Calculated properties

## B3NP2 [Imm2, #44], (100) in-plane biaxial strain of +3%
DFT (PBEsol) results
atomic volume: 10 A^3/atom

## BaGe [Cmcm]
DFT (PBEsol) results
atomic volume: 32 A^3/atom
lab value: volume 32.45 Å³/atom (diffraction)

## titanium ruthenium telluride (TiRuTe) [F-43m, #216], (111) in-plane biaxial strain of +3%
DFT (PBEsol) results
atomic volume: 19 A^3/atom

## ordered ZnS0.4Se0.2Te0.4 [I-4m2, #119]
Stillinger-Weber (force field) results
atomic volume: 24 A^3/atom

## ordered AlSe0.5S0.5 [P-6m2, #187], (0001) in-plane biaxial strain of -2.4%
PET-OMAD-S+D3(BJ) (machine-learned potential) results
atomic volume: 21 A^3/atom

## ruthenium cobalt nickel silicide (RuCoNiSi6) [Imm2, #44]
PET-OMat-S (machine-learned potential) results
atomic volume: 14 A^3/atom

## tantalum vanadium oxide (TaVO5) [Pm, #6]
MACE-MPA-0 (machine-learned potential) results
atomic volume: 13 A^3/atom
lab value: TaVO5 (Pnma): volume 16.19 Å³/atom (diffraction)

## Cu2MgSiO4 [P-3m1, #164], at a pressure of 9 GPa
SevenNet-0 (machine-learned potential) results
atomic volume: 10 A^3/atom

## simple cubic Bi [Pm-3m]
DFT (PBE) results
atomic volume: 35 A^3/atom
lab value: Bi (R-3m): volume 34.99 Å³/atom (4 K, diffraction)

## strontium gold silicide (SrAuSi3) [I4mm, #107]
revPBE+D3(BJ) results
atomic volume: 19 A^3/atom

## smithsonite (zinc(II) carbonate) [R-3c, #167], (10-10) in-plane biaxial strain of -2%
PET-OMat-S (machine-learned potential) results
atomic volume: 10 A^3/atom
lab value: unstrained ZnCO3 (R-3c): volume 9.39 Å³/atom (diffraction)

## TiMoTe4 [C2/m], -2% uniaxial strain along [010]
rev-vdW-DF2 results
atomic volume: 26 A^3/atom

## gamma-trigermanium tetranitride [Fd-3m, #227], (111) in-plane biaxial strain of +1%
DFT-LDA results
atomic volume: 10 A^3/atom

## 2H-tungsten(IV) selenide, (0001) in-plane biaxial strain of +2%
optB88-vdW results
atomic volume: 22 A^3/atom
lab value: unstrained WSe2 (P63/mmc): volume 20.26 Å³/atom (diffraction)

## fcc nickel, (111) in-plane biaxial strain of -1.5%
DFT (PBE) results
atomic volume: 11 A^3/atom
lab value: unstrained Ni (Fm-3m): volume 10.94 Å³/atom (diffraction)

## intermetallic Li2NiIn [F-43m, #216], (111) in-plane biaxial strain of +1.2%
DFT (PBEsol) results
atomic volume: 15 A^3/atom